First-principles data

* NbVNi (Amm2): r2SCAN net magnetic moment 0.00 μB per atom
* half-Heusler TiPtSn: HSE06 volume 19.5 Å³ per atom [experiment: volume 19.48 Å³/atom (diffraction)]
* Y2Al3Si2 (C2/m): derived from the RPA on the volume (on r2SCAN's orbitals) density by the RPA 3.899 g/cm³
* orthorhombic Ag<sub>3</sub>SbTe<sub>3</sub> (Pnma, no. 62): r2SCAN+D4 shear modulus 9 GPa, Young's modulus 23 GPa